Calculated properties

Hf5Sc3N8 in R-3m was studied in r²SCAN, where its B_0 equals 254 GPa.
Within r2SCAN+rVV10, MgInGaTe4 in I-4 is found to have a volume of 33.3 A^3/atom.
Within r2SCAN with independent particles and r2SCANh's gap, Sn2TiO4 in P42/mbc (gap: own, wavelength: 589, thickness: 500) is found to have a spread of the absorption onset energy E_onset between polarisations of 0.57 eV, a linear absorption coefficient at a wavelength of 589 nm of 1.42 per μm, a theoretical maximum solar cell efficiency for a film 500 nm thick of 19.2 % and a high-frequency dielectric constant ε_∞ in the independent-particle approximation of 6.08.
Within r²SCAN, Al4CoFe3 in I4/mmm is found to have a B_0 of 133 GPa.
In the lab, Al5C3N (P63mc) shows a volume of 11.22 Å³/atom (diffraction). Al5C3N in P63/mmc was studied in HSE, where its volume equals 11.1 A^3/atom.
α-zinc pyrovanadate was studied in r2SCAN+rVV10, where its E_f equals -2.26 eV atom⁻¹.
Within the Bethe-Salpeter equation for an X-ray absorption spectrum (on r2SCAN's bands), MoSc2O6 in P42/mnm is found to have an O K-edge XANES first-peak cross section (BSE) of 1.72 Mb.
Within a fit to the RPA's screening (on r2SCAN's bands), AgGa2AsSe2 in I-4m2 is found to have an inverse screening length of 1.20 Å⁻¹.
Within GGA-PBEsol, the (010) surface of BaAg3Al5 in Cmcm is found to have a surface formation energy of 1.01 J/m².
Within r²SCAN, SnLa3Te2 in C2/c is found to have an E_f of -1.60 eV atom⁻¹.
Within phonons alone in r2SCAN, at 300 K, rock salt scandium monoselenide in Fm-3m is found to have an electronic mean free path ℓ at T = 300 K calculated with r²SCAN of 1.8 nm.
Within r2SCAN+rVV10, TaCuAg2Te4 in P-42m is found to have a largest eigenvalue of κ_lat (r2SCAN, phonon BTE, T = 300 K) of 3.39 W/m-K.